According to PBEsol, a neutral O vacancy (next to 1 Mg and 3 Zn) in MgZnO2 (P3m1) (36-atom cell, from the pure elements) has a formation energy of 4.34 eV.

At the PBE level, cubic GdPtBi (F4̄3m, No. 216) shows a largest spin moment on one atom of 6.800 μB. Measurements on it find an ordered moment of 7.6 μB (half-Heusler (MgAgAs type), for Gd, 0 K, neutron powder diffraction).

At the PBE level, monoclinic ordered Zr₀.₄Ti₀.₆N (C2/m, No. 12) (remark: doubtful: it includes the strain energy of another functional's geometry) shows a formation energy of -1.69 eV per atom.

At the MS2 level, the (110) surface of zinc blende AlP (film thickness 11.7 Å) shows an electron affinity of 4.39 eV.

According to r2SCAN, P incorporated on the Si sublattice (P_Si) (site 6 of 8) in monoclinic SnSi₂ (Cm, No. 8) (dopant: P, 4.17%) has a density of states within about 0.4 eV of the Fermi level of 0.123 states/eV per atom.

According to PBEsol, AuCu (Pmmn) has a calculated band gap of 0.00 eV.

At the PBEsol level, the (110) surface of zinc blende GaP (F4̄3m, No. 216) (film thickness 7.8 Å) (remark: doubtful: it includes the strain energy of another functional's geometry) shows a surface energy of 0.86 J/m². Experiment gives the (110) surface of GaP (F-43m) a surface energy of 1.5 J/m² (single crystal, (110) face, indentation bend fracture).

According to PBE, WPt (Pmma) has a lattice constant a of 4.513 Å, a lattice constant b of 2.760 Å, a lattice constant c of 4.987 Å, a density of 20.26 g/cm³, a mean distance to the nearest neighbour of 2.760 Å and a shortest distance between two atoms of 2.760 Å.